In experiments on TiO2 (I41/amd), the smallest direct gap is 3.5 eV (anatase) and the hole mass is 0.8 m_e (anatase, 298 K). HSE06 hybrid DFT gives anatase titanium dioxide a computed min. direct gap of 4.022 eV and an orientationally averaged effective hole mass (harmonic average) of 1.413 mₑ. GAM gives Fe3NiSi4 (space group R3) a net spin moment of 0.3 μB per atom. PET-OMat-S (machine-learned potential) predicts that NiCo2Ir (space group No. 139) has a bulk modulus of 123 GPa. vdW-DF3-opt1 predicts that HgAsP (space group No. 156) has a single-crystal elastic constant C33 of 13.13 GPa, a single-crystal elastic constant C44 of 3.03 GPa and a VRH Poisson's ratio of 0.288. MACE-MPA-0 (machine-learned potential) predicts that C15 Ni2Pu (space group No. 227) (remark: doubtful: the cell is unstable against strain in DFT) has a VRH shear modulus G of 52.60 GPa, a VRH-averaged elastic modulus E of 140.4 GPa, a single-crystal elastic constant C11 of 201.8 GPa, a single-crystal elastic constant C12 of 112.0 GPa, a single-crystal elastic constant C44 of 58.42 GPa and a VRH Poisson's ratio of 0.335. PET-OMat-S+D3(BJ) (machine-learned potential) predicts that ordered BaAu2SnSe0.5S2.5Te (space group No. 1) has a VRH shear modulus G of 10.22 GPa, a VRH-averaged elastic modulus E of 27.46 GPa, a VRH Poisson's ratio of 0.344, a longitudinal wave velocity of the polycrystalline aggregate of 2.550 km/s, a polycrystalline transverse sound velocity of 1.245 km/s and a Debye temperature from elastic constants of 136.7 K. DFT (PBEsol) gives Si7Ge2Sn5 (space group No. 160) (under biaxial strain of -1.6% in the (10-10) plane) a V/N of 25 Å³ per atom. When VSi2 (P6222) is measured, the shear modulus is 142 GPa, the Young's modulus is 331 GPa and the Poisson's ratio is 0.158 (single crystal, Hill average of measured single-crystal elastic constants). DFT (PBEsol) gives vanadium disilicide (VSi2) (space group No. 139) a density of states within about 0.2 eV of the Fermi energy of 0.399 states/eV per atom, an average Fermi velocity of 5.064 10⁵ m/s, a VRH shear modulus G of 136.2 GPa, a VRH-averaged elastic modulus E of 327.9 GPa, an energy relative to the P6422 phase of 68.90 meV/atom and a VRH Poisson's ratio of 0.204. r2SCAN meta-GGA predicts that B19 IrW (-1.2% strain applied along the [001] axis) has a first-shell Ir bond distance (max.) of 2.798 Å and an average lateral strain of 0.288 %. DFT (PBEsol) gives Bi8O8Te3S (space group No. 123) a length of lattice vector a of 5.566 Å, a unit cell dimension c of 12.47 Å, a mass per unit volume of 9.523 g/cc and an average nearest-neighbor distance ⟨dNN⟩ of 2.531 Å. SevenNet-0 (machine-learned potential) predicts that Pt3PdSi4 (space group No. 2) (-4.5% strain applied along the [100] axis) has a V/N of 15 Å³ per atom. DFT (PBEsol) predicts that Sn3SeTe2 (space group No. 139) (+0.5% strain applied along the [001] axis) has an energy relative to the unstrained structure of 0.296 meV/atom and a σ_uniaxial (tensile > 0) of 0.653 GPa. Measurements on AgCl (Fm-3m) find a shear modulus of 8.1 GPa (rocksalt), a Young's modulus of 20 GPa, a C11 of 60.1 GPa (single crystal, 293 K, ultrasonic), a C12 of 36.2 GPa (single crystal, 293 K, ultrasonic) and a C44 of 6.25 GPa (NaCl structure, single crystal, 298 K). vdW-DF2 predicts that B1 silver chloride has a VRH shear modulus G of 9.54 GPa, a VRH-averaged elastic modulus E of 26.88 GPa, a single-crystal elastic constant C11 of 71.36 GPa, a single-crystal elastic constant C12 of 37.40 GPa and a single-crystal elastic constant C44 of 6.36 GPa. DFT-LDA predicts that BYNO (Ba2YNbO6) (space group No. 225) (+0.5% strain applied along the [111] axis) (remark: doubtful) has an electron effective mass m* of 0.64 mₑ. PET-OMAD-S (machine-learned potential) predicts that AlIn2P3 (space group No. 12) (under biaxial strain of +0.75% in the (001) plane) has an energy relative to the unstrained structure of 1.036 meV/atom and an average in-plane stress (tensile positive) of 1.090 GPa. PBEsol+D3 predicts that Al2HgO4 (space group No. 111) (remark: doubtful: it includes the strain energy of another functional's geometry) has a ΔEf of -2.1 eV per atom. HSE06+D3(BJ) predicts that C7H7ClO4 (space group No. 2) has an electron effective mass m* of 5.88 mₑ. BEEF-vdW gives ordered Ca3Si0.5Ge0.5O (space group No. 123) a VRH shear modulus G of 48.99 GPa, a VRH-averaged elastic modulus E of 113.9 GPa, a single-crystal elastic constant C11 of 121.4 GPa, a single-crystal elastic constant C12 of 23.66 GPa, a single-crystal elastic constant C13 of 23.62 GPa and a single-crystal elastic constant C33 of 121.1 GPa. DFT (PBEsol) predicts that Al3In4P5As2 (space group No. 160) (at 4 gigapascals) has a V/N of 23 Å³ per atom. DFT (PBEsol) predicts that Ga3Cd (space group No. 65) has a V/N of 19 Å³ per atom. Measurements on C12H28NiP2Se4 (P21/c) at ambient pressure find a volume of 10.85 Å³/atom (100 K, diffraction). rVV10 predicts that C12H28NiP2Se4 (space group No. 14) (at 1.5 gigapascals) has a V/N of 10 Å³ per atom. HSE06+D3(BJ) predicts that Sn3TiS2Se4Te2 (space group No. 156) has a density of states within about 0.4 eV of the Fermi energy of 0.215 states/eV per atom. DFT (PBEsol) gives AlScLa2O6 (space group No. 187) a ΔEf of -3.0 eV per atom. PET-OMat-S (machine-learned potential) gives Ta2Cr3Fe (space group R-3m) (remark: without LO-TO splitting) a highest Γ-point phonon frequency of 365 cm^-1.